{"formula": "Pt2Sn3", "sg": "P63/mmc", "xc": "DFT-r2SCAN", "volume [Å³/atom]": 21.6, "experiment": "volume 21.08 Å³/atom (diffraction)"}
{"formula": "BaTmFe4O7", "sg": "C2", "xc": "r2SCAN+U", "volume [Å³/atom]": 13.6}
{"formula": "BiPO4", "sg": "I41/amd", "xc": "DFT-r2SCAN", "volume [Å³/atom]": 13.1, "experiment": "BiPO4 (P21/m): volume 13.44 Å³/atom (diffraction)"}
{"formula": "Hf4CoP", "sg": "P4/mcc", "xc": "DFT-r2SCAN", "volume [Å³/atom]": 17.8}
{"formula": "Cr3OsO8", "sg": "C2/m", "xc": "DFT-r2SCAN", "volume [Å³/atom]": 9.9}
{"formula": "SrMg2As2", "sg": "I4/mmm", "xc": "DFT-r2SCAN", "volume [Å³/atom]": 24.4}
{"formula": "Na2Nb4O11", "sg": "C2/m", "xc": "DFT-r2SCAN", "volume [Å³/atom]": 11.8, "experiment": "Na2Nb4O11 (C2/c): volume 12.01 Å³/atom (diffraction)"}
{"formula": "Na2PtS3", "sg": "C2/m", "xc": "HSEsol", "volume [Å³/atom]": 18.7}